Simulation summary

the cesium rubidium mercury chloride CsRbHgCl4 [Ama2] was studied in r2SCAN, where its cell volume per atom equals 36 Å³ per atom.
Within PBE, CaRh6As4 [P-6m2] is found to have a cell volume per atom of 16 Å³ per atom. As measured, CaRh6As4 (P-6m2) has a volume of 15.33 Å³/atom (diffraction).
the cobalt beryllium silicide Co3Be2Si [Immm] was studied in r2SCAN, where its cell volume per atom equals 9 Å³ per atom.
NbOCl2 [C2] was studied in PBE, where its cell volume per atom equals 24 Å³ per atom.
the copper titanium fluoride CuTiF6 [P4/mmm] was studied in HSE06, where its cell volume per atom equals 17 Å³ per atom.
Within r2SCAN, the silver lanthanum selenide AgLaSe [P4/nmm] is found to have a cell volume per atom of 26 Å³ per atom.
Within r2SCAN+rVV10, Cu2Rb3Ge2Cl13 [Pmm2] is found to have a cell volume per atom of 25 Å³ per atom.
the thorium nickel silicide ThNi2Si2 [I4/mmm] was studied in r2SCAN, where its cell volume per atom equals 16 Å³ per atom. In experiments on ThNi2Si2 (I4/mmm), the volume is 15.87 Å³/atom (diffraction).